Calculated properties

Q: What does rev-vdW-DF2 give for Ge2OF2 in C2/m (biaxially strained by -1% in the (001) plane)?
A: The mean atomic volume is 16.0 Å³/atom.

Task: estimate the DFT (PBEsol) result for Sn2O3 in P21/c.
Answer: mean atomic volume 13.9 Å³/atom

Q: What does PBEsol+D3 give for CsBiF6 (cesium bismuth fluoride) in R-3?
A: The mean atomic volume is 17.6 Å³/atom.
In the lab, CsBiF6 (R-3) shows a volume of 18.78 Å³/atom (diffraction).

Task: estimate the DFT-LDA result for GaAlO3 (gallium aluminum oxide) in R32.
Answer: mean atomic volume 9.1 Å³/atom

Task: estimate the DFT (PBEsol) result for In4SbP3 in P-43m.
Answer: mean atomic volume 27.5 Å³/atom

Task: estimate the PET-OMAD-S (machine-learned potential) result for zinc-blende SiGe in F-43m (biaxially strained by -0.75% in the (001) plane).
Answer: mean atomic volume 21.0 Å³/atom

Q: What does DFT-LDA give for Chevrel-type LuMo6S8 (biaxially strained by -1.2% in the (0001) plane)?
A: The mean atomic volume is 16.7 Å³/atom.

Q: What does DFT (PBE) give for Ga5AlN6 (gallium aluminum nitride) in P3m1?
A: The mean atomic volume is 11.6 Å³/atom.

Q: What does DFT (PBEsol) give for Au2HgSiTe4 in I-42m?
A: The mean atomic volume is 30.2 Å³/atom.

Task: estimate the DFT (PBEsol) result for CdMnTe2 (cadmium manganese telluride) in Cm (biaxially strained by -1.5% in the (001) plane).
Answer: mean atomic volume 31.2 Å³/atom

Task: estimate the r2SCAN+D3(BJ) result for Sn in Pm-3m.
Answer: mean atomic volume 28.0 Å³/atom
Experiment gives Sn (I41/amd) a volume of 27.06 Å³/atom (298 K, diffraction).

Q: What does SevenNet-0 (machine-learned potential) give for EuFe2PAs in I4mm?
A: The mean atomic volume is 16.2 Å³/atom.

Task: estimate the PET-OMat-S (machine-learned potential) result for Sc2InAl2N5 (scandium indium aluminum nitride) in Immm (uniaxial [100] strain of +3%).
Answer: mean atomic volume 10.9 Å³/atom

Task: estimate the DFT (PBEsol) result for β-BaCu2S2 (uniaxial [100] strain of +2%).
Answer: mean atomic volume 18.5 Å³/atom
When unstrained BaCu2S2 (Pnma) is measured, the volume is 19.67 Å³/atom (diffraction).

Q: What does PET-MAD-S 1.6+D3(BJ) (machine-learned potential) give for HfTiO4 in P21/m?
A: The mean atomic volume is 10.6 Å³/atom.

Task: estimate the DFT-LDA result for Cs3ZnBr5 (cesium zinc bromide) in I4/mcm.
Answer: mean atomic volume 35.3 Å³/atom

Task: estimate the DFT-LDA result for ZnSnO3 (zinc tin oxide) in C2/m (uniaxial [001] strain of -3%).
Answer: mean atomic volume 11.7 Å³/atom

Task: estimate the DFT (PBEsol) result for CdZnO2 (cadmium zinc oxide) in P3m1.
Answer: mean atomic volume 13.9 Å³/atom

Task: estimate the DFT (PBE) result for NaBr in F-43m.
Answer: mean atomic volume 36.7 Å³/atom
When NaBr (Fm-3m) is measured, the volume is 26.64 Å³/atom (diffraction).

Task: estimate the rSCAN result for Pb4Se3S in Pm-3m.
Answer: mean atomic volume 28.6 Å³/atom

Task: estimate the EAM (force field) result for the Fe-Pt-Ni compound FePtNi3 in I4mm (biaxially strained by +2% in the (001) plane) (remark: doubtful: it relaxed to a cell whose proportions differ from the given one's by over 8%).
Answer: mean atomic volume 11.5 Å³/atom

Task: estimate the PET-OMat-S+D3(BJ) (machine-learned potential) result for Ga3AlN4 (gallium aluminum nitride) in Cm (biaxially strained by +3% in the (001) plane).
Answer: mean atomic volume 11.6 Å³/atom

Task: estimate the SevenNet-0 (machine-learned potential) result for A15 V3Pb (uniaxial [111] strain of +0.8%).
Answer: mean atomic volume 15.9 Å³/atom
As measured, unstrained V3Pb (Pm-3n) has a volume of 15.04 Å³/atom (diffraction).

Q: What does SevenNet-l3i5 (machine-learned potential) give for GeSi3O8 in C2 (at 8 gigapascals)?
A: The mean atomic volume is 11.8 Å³/atom.